Crystal, Symmetry, Case, Functional, Remark, Result, observed
ordered CdSe0.8Te0.2, "I-4m2, #119", -, PBEsol, -, density ρ 5.685 g cm⁻³; mean distance to the closest neighbouring atom 2.659 angstrom; cell parameter a 4.373 angstrom; lattice parameter c 30.71 angstrom; average nearest-neighbor distance at the 4-coordinate Cd site 2.673 angstrom, -
InSbTe3, -, sheet, r2SCAN, doubtful, E_vac − E_VBM 5.0 eV, -
InP, -, "+1% biaxial strain in the (001) plane, other dimensions held", HSE06@PBE, -, calculated Eg^dir 0.946 eV, "unstrained InP (cubic (-43m), F-43m): band gap 1.35 eV"
AuCoFe2, "P4/mmm, #123", -, EAM (force field), -, volume 12 Å3/atom, -
ordered Sn0.5Ge0.5C7, "P-4m2, #115", at 8 GPa, GFN1-xTB (tight binding), -, volume 7 Å3/atom, -
C5MoTi4, "R-3m, #166", +0.5% uniaxial strain along [0001], rev-vdW-DF2, -, D(E) averaged from about 0.2 eV below to about 0.2 eV above EF 0.253 states/eV per atom, -
FeHf2KO6, "Amm2, #38", -, r2SCAN, not the ground state, CBM effective mass 5.33 m_0, -
Ga2In2SSe3, "P3m1, #156", +2% biaxial strain in the (0001) plane, PBE+D3(BJ), -, E_strained − E_unstrained 5.445 meV/atom; half-trace of the in-plane stress tensor (compression negative) 1.613 GPa, -
Al6NiRh2Ru3, "Immm, #71", -, SevenNet-l3i5 (machine-learned potential), -, min. optical phonon freq. at Γ (imag. as negative) 95.34 cm^-1, -
As2Se3V3, "P-62m, #189", +3% shear strain between [0001] and [1-100], LDA, not the ground state, D(E) averaged from about 0.2 eV below to about 0.2 eV above EF 0.827 states/eV per atom; spin polarisation near the Fermi level 41.42 %; largest on-site spin moment 1.197 μ_B, -
AlGaInP3, "P3m1, #156", -, PBE, doubtful, one-third of the trace of the high-frequency dielectric tensor 10.07; isotropically averaged refractive index n(λ → ∞) 3.174, -
ordered CdSe0.5Te0.5, "R3m, #160", +3% biaxial strain in the (0001) plane, PBEsol, -, volume 32 Å3/atom, -
Ba4Hf2O12TiZr, "I4mm, #107", -1.5% uniaxial strain along [100], revPBE, -, CBM effective mass 0.75 m_0, -
Ba3N4O9Si6, "P3, #143", -3% biaxial strain in the (0001) plane, PBEsol, -, cell parameter a 7.057 angstrom; lattice parameter c 6.966 angstrom; density ρ 4.314 g cm⁻³; mean distance to the closest neighbouring atom 1.784 angstrom; minimum first-shell coordination distance d_min of Ba 2.596 angstrom; maximum first-shell bond length around barium 3.215 angstrom, -
Ni12Pd8Si6W3, "Fm-3m, #225", -, PBE, -, cell parameter a 11.54 angstrom, -
ordered Mg0.5Zn0.5O, "R3m, #160", +1.6% biaxial strain in the (0001) plane, PBE, -, volume 13 Å3/atom, -
ordered In0.8Al0.2As, "R3m, #160", -, PET-MAD-S 1.6+D3(BJ) (machine-learned potential), -, ΔHf -0.4 eV atom⁻¹, -
AlB2N3, "Cmc21, #36", +1.6% biaxial strain in the (010) plane, r2SCAN, -, volume 7 Å3/atom, -
cubic perovskite O3SrTi, -, "+2% biaxial strain in the (001) plane, other dimensions held", PBE, -, min. optical phonon freq. at Γ (imag. as negative) -227.9 cm^-1; one-third of the trace of the high-frequency dielectric tensor 6.450; isotropically averaged refractive index n(λ → ∞) 2.540; linear birefringence (e-ray index minus o-ray index) 0.020, "unstrained O3SrTi (Pm-3m): electronic permittivity 6.2 (square of refractive index); unstrained O3SrTi (cubic, Pm-3m): refractive index 2.41 (mean index); unstrained O3SrTi (phase not stated): size of the birefringence 0.0024 (single crystal, fully 18O-substituted, approximate low-temperature maximum, under 1.40 kV/cm along [110], rotating analyzer)"
HfO4Sn, "Cmmm, #65", -, LDA, -, density ρ 8.298 g cm⁻³; mean distance to the closest neighbouring atom 2.058 angstrom; cell parameter a 6.722 angstrom; lattice parameter b 6.773 angstrom; lattice parameter c 3.176 angstrom; average nearest-neighbor distance at the 6-coordinate Sn site 2.062 angstrom, -
rock-salt ClLi, -, +1% biaxial strain in the (111) plane, GW (G₀W₀@LDA), -, calculated band gap 9.1 eV, unstrained ClLi (Fm-3m): band gap 9.4 eV
2H-CuInO2, "P63/mmc, #194", -, PBE+D3(BJ), -, min. optical phonon freq. at Γ (imag. as negative) 33.05 cm^-1, -
Ag2In, "Pmm2, #25", +2.4% biaxial strain in the (100) plane, PBE, doubtful, E_strained − E_unstrained 7.038 meV/atom, -
S2W, "P63/mmc, #194", +1.2% uniaxial strain along [11-20], PBE+D3(BJ), doubtful, CBM effective mass 0.52 m_0, -
B2BaO6Sn, "R-3, #148", on the lattice of SrB2SnO6, r2SCAN, -, mean distance to the closest neighbouring atom 1.555 angstrom; average nearest-neighbor distance at the 6-coordinate Ba site 2.620 angstrom, -
S2SeSn4Te, "Pm, #6", -2.4% biaxial strain in the (001) plane, optB88-vdW, -, calculated band gap 0.3 eV, -
β-GaN, -, +1.2% biaxial strain in the (001) plane, PBE+D3(BJ)-ATM, -, min. optical phonon freq. at Γ (imag. as negative) 517.1 cm^-1; one-third of the trace of the high-frequency dielectric tensor 6.101, "unstrained GaN (zinc blende, F-43m): electronic permittivity 5.35 (single crystal, 300 K)"
CoMg2O3, "Immm, #71", -, PBE+U, -, volume 10 Å3/atom, -
NiMn2S4, Fd-3m, -, SevenNet-l3i5 (machine-learned potential), -, ΔHf -0.6 eV atom⁻¹, -
LaNbO4, "I41/a, #88", +0.5% biaxial strain in the (001) plane, PBE, -, cell parameter a 5.459 angstrom; lattice parameter c 11.69 angstrom; density ρ 5.641 g cm⁻³; mean distance to the closest neighbouring atom 1.985 angstrom; minimum first-shell coordination distance d_min of Nb 1.877 angstrom; maximum first-shell bond length around niobium 1.877 angstrom, "unstrained LaNbO4 (monoclinic, C2/c): density 5.906 g/cm³ (powder, X-ray density, XRD unit cell)"
Al2CS, R3m, +1% uniaxial strain along [1-100], PBE, -, cell parameter a 3.484 angstrom; lattice parameter c 18.20 angstrom; density ρ 2.570 g cm⁻³; mean distance to the closest neighbouring atom 2.048 angstrom; minimum first-shell coordination distance d_min of S 2.326 angstrom; maximum first-shell bond length around sulfur 2.610 angstrom, -
As2Ga2In3Sb3, "Cm, #8", "+1.5% uniaxial strain along [100], other dimensions held", PBEsol, -, mean distance to the closest neighbouring atom 2.607 angstrom; minimum first-shell coordination distance d_min of As 2.487 angstrom; maximum first-shell bond length around arsenic 2.671 angstrom, -